Computed values

PBEsol run on rhombohedral LaCsTe2 (R3m) (remark: without LO-TO splitting) finished: ω_max(Γ) = 140 1/cm
PBEsol run on orthorhombic NiYB2 (Amm2) finished: density = 5.282 g cm⁻³, nearest-neighbor distance averaged over all atoms = 1.961 Å, unit-cell parameter a = 3.774 Å, lattice parameter b = 4.786 Å, c-axis length = 5.891 Å, average distance from the Y site to its 14 nearest neighbors = 2.867 Å
PBEsol run on monoclinic VTiSi2 (P2/m) finished: average DOS within approximately ±0.2 eV of the Fermi level = 0.705 states/eV per atom, mean magnitude of the group velocity on the Fermi surface = 3.487 10⁵ m/s, G_VRH = 53.80 GPa, isotropic Young's modulus in the Voigt–Reuss–Hill (VRH) scheme = 144.9 GPa, Poisson's ratio νH in the Hill approximation = 0.346, longitudinal wave speed cL in a polycrystal = 6.894 km s⁻¹
HISS+SOC run on BaCu2Se2 (P-3m1), on the lattice of SrCu2Se2 finished: theoretical band gap = 2.15 eV; vs lab value: unstrained BaCu2Se2 (Pnma): band gap 1.63 eV (diffuse reflectance)
PET-MAD-S 1.6 (machine-learned potential) run on orthorhombic GaIn2Ca3 (Cmmm) finished: G_VRH = 19.23 GPa, isotropic Young's modulus in the Voigt–Reuss–Hill (VRH) scheme = 49.22 GPa, Poisson's ratio νH in the Hill approximation = 0.280, longitudinal wave speed cL in a polycrystal = 3.814 km s⁻¹, polycrystalline shear wave velocity = 2.110 km s⁻¹, θD from the mean sound velocity = 233.6 K
r2SCAN run on cubic ZnPd2Ni (Fm-3m) finished: average DOS within approximately ±0.2 eV of the Fermi level = 0.810 states/eV per atom, mean magnitude of the group velocity on the Fermi surface = 2.424 10⁵ m/s, spin polarisation near the Fermi level = -78.44 %, maximum spin magnetic moment on a single atom = 0.820 μB, free-carrier plasma energy averaged over all directions = 4.731 eV, ρ0λ averaged over transport directions = 11.46 10⁻¹⁶ Ω m²
MACE-MPA-0 (machine-learned potential) run on CuCdAlS3 (Cm), +2% biaxial strain in the (001) plane finished: total energy per atom referenced to zero strain = 4.075 meV per atom, mean in-plane stress (negative in compression) = 1.524 GPa
HSE06 run on tetragonal FeSi2, (001) in-plane biaxial strain of -2.4% finished: theoretical band gap = 0.00 eV; vs lab value: unstrained FeSi2 (Cmce): band gap 0.88 eV (thermal gap extrapolated to 0 K, intrinsic resistivity)
r2SCANh run on tetragonal CdRbAs (P4/nmm) finished: theoretical minimum vertical band gap = 1.051 eV
HSE06 run on Zn5S2SeTe2 (C2/m) finished: theoretical band gap = 0.00 eV
r2SCAN run on ZnLi2SiS4 (Pmn21) finished: density = 2.534 g cm⁻³, nearest-neighbor distance averaged over all atoms = 2.217 Å, unit-cell parameter a = 7.330 Å, lattice parameter b = 6.804 Å, c-axis length = 6.190 Å, average distance from the Li site to its 4 nearest neighbors = 2.415 Å
r2SCAN run on Rh3Si (P4/mmm) finished: average DOS within approximately ±0.2 eV of the Fermi level = 0.775 states/eV per atom, mean magnitude of the group velocity on the Fermi surface = 3.920 10⁵ m/s, spin polarisation near the Fermi level = -37.95 %, maximum spin magnetic moment on a single atom = 1.071 μB
HSE06 run on monoclinic V3Ti2C4 (C2/m) finished: atomic volume = 10.0 Å^3/atom
r2SCAN run on cubic Al2RhPt (Fm-3m) finished: enthalpy of formation = -1.06 eV/atom
r2SCAN run on orthorhombic PtPd4La (Cmmm) finished: density = 11.40 g cm⁻³, nearest-neighbor distance averaged over all atoms = 2.749 Å, unit-cell parameter a = 5.349 Å, lattice parameter b = 9.255 Å, c-axis length = 4.471 Å, average distance from the Pt site to its 8 nearest neighbors = 2.687 Å
HSE06 run on cubic RuCa2 (Fm-3m) finished: enthalpy of formation = 0.51 eV/atom
r2SCAN run on tetragonal NiLaSb2 (P4/nmm), (110) in-plane biaxial strain of +0.5% finished: atomic volume = 24.8 Å^3/atom
GW (G₀W₀@PBE) run on rhombohedral SnPS3 (R-3) finished: theoretical band gap = 2.20 eV
PBEsol run on orthorhombic PdSi, -1.2% [001] uniaxial strain finished: lowest zone-center optical phonon frequency (negative if imaginary) = 92.83 1/cm
r2SCAN run on trigonal Y2La4O9 (P-3m1) finished: lowest zone-center optical phonon frequency (negative if imaginary) = 52.07 1/cm, average κL at 300 K = 2.448 W/(m·K), lattice thermal conductivity perpendicular to the c axis at 300 K = 2.484 W/(m·K), κL along the c axis at 300 K = 2.376 W/(m·K), orientation-averaged phonon thermal conductivity at 300 K for isotopically pure material = 2.448 W/(m·K)
r2SCAN run on tetragonal ordered Hf0.5Zr0.5Mo (P4/mmm), using the HfTaMo2 cell parameters finished: average DOS within approximately ±0.2 eV of the Fermi level = 1.497 states/eV per atom, mean magnitude of the group velocity on the Fermi surface = 4.324 10⁵ m/s, free-carrier plasma energy averaged over all directions = 8.199 eV, intraband plasma energy for polarisation parallel to the basal plane = 8.153 eV, ωp ∥ c = 8.290 eV, ρ0λ averaged over transport directions = 4.255 10⁻¹⁶ Ω m²
PBEsol run on Sr6CuN (C2/m) finished: enthalpy of formation = -0.17 eV/atom
r2SCAN+rVV10 run on rhombohedral PbSrTl2Br6 (R3) (remark: doubtful) finished: hole effective mass (harmonic mean over directions) = 1.439 mₑ
HSE06 run on trigonal Mn2EuAs2 (P-3m1) (remark: not the ground state) finished: average DOS within approximately ±0.2 eV of the Fermi level = 0.053 states/eV per atom, spin polarisation near the Fermi level = -34.53 %, maximum spin magnetic moment on a single atom = 7.046 μB